Calculated properties

When tetragonal Sr3Sc2O5S (#123) is calculated with r2SCAN (remark: without LO-TO splitting), the highest optical phonon frequency at Γ is 742 cm⁻¹.
We ran PBEsol on rhombohedral AgBiSTe (#160) (remark: without LO-TO splitting) and found that its highest optical phonon frequency at Γ is 180 cm⁻¹.
When cubic IrGe2 (#225) is calculated with MACE-MPA-0 (machine-learned potential) (remark: without LO-TO splitting), the highest optical phonon frequency at Γ is 178 cm⁻¹.
We ran GFN1-xTB (tight binding) on 2H-NbS2 (P63/mmc) (remark: doubtful: it relaxed to a cell whose proportions differ from the given one's by over 8%; without LO-TO splitting) and found that its highest optical phonon frequency at Γ is 352 cm⁻¹. Experimentally, NbS2 (3-layer polytype, R3m) has a highest zone-centre phonon of 450 cm⁻¹ (Raman spectroscopy).
We ran GFN1-xTB (tight binding) on trigonal SnGe5 (#156) (at 6 GPa) (remark: without LO-TO splitting) and found that its highest optical phonon frequency at Γ is 283 cm⁻¹.
When tetragonal ordered Sn0.8Ge0.2Te (#79) (+3.38% shear strain between [100] and [001]) is calculated with PET-OMat-S (machine-learned potential) (remark: doubtful: the cells may differ in a second way, such as a distortion that only some of them made, so their differences needn't come from the stated change; without LO-TO splitting), the highest optical phonon frequency at Γ is 132 cm⁻¹.
We ran PET-MAD-S 1.6 (machine-learned potential) on cubic Cu3Si (#221) (on the lattice of Cu3Ge) (remark: without LO-TO splitting) and found that its highest optical phonon frequency at Γ is 250 cm⁻¹.
We ran r2SCAN on trigonal NbTaSi2C4 (#156) (-1.6% uniaxial strain along [11-20]) (remark: without LO-TO splitting) and found that its highest optical phonon frequency at Γ is 726 cm⁻¹.
When monoclinic Y2AsPSe8 (#5) is calculated with r2SCAN+D3(BJ) (remark: without LO-TO splitting), the highest optical phonon frequency at Γ is 444 cm⁻¹.
When 15R-ZnS (R3m) (-4.5% uniaxial strain along [1-100]) is calculated with r2SCAN (remark: without LO-TO splitting), the highest optical phonon frequency at Γ is 347 cm⁻¹. When unstrained ZnS (F-43m) is measured, the highest zone-centre phonon is 277 cm⁻¹ (Raman scattering at room temperature).
When rhombohedral In4SSe3Te2 (#160) (on the lattice of Sb4SSe3Te2) is calculated with r2SCAN+D3(BJ) (remark: without LO-TO splitting), the highest optical phonon frequency at Γ is 235 cm⁻¹.
When L21 TiFe2Ge is calculated with PBEsol (remark: without LO-TO splitting), the highest optical phonon frequency at Γ is 301 cm⁻¹.
We ran MACE-MPA-0 (machine-learned potential) on rhombohedral BaCrF6 (#166) (remark: without LO-TO splitting) and found that its highest optical phonon frequency at Γ is 548 cm⁻¹.
We ran HSE06+D3(BJ) on trigonal ZrPt3S8 (#164) (on the lattice of Hf3ZrS8) (remark: without LO-TO splitting) and found that its highest optical phonon frequency at Γ is 345 cm⁻¹.
When monoclinic SrPb2SnTe4 (#10) is calculated with PBEsol (remark: without LO-TO splitting), the highest optical phonon frequency at Γ is 131 cm⁻¹.
We ran PBEsol on tetragonal CdFe2SiP (#107) (remark: without LO-TO splitting) and found that its highest optical phonon frequency at Γ is 490 cm⁻¹.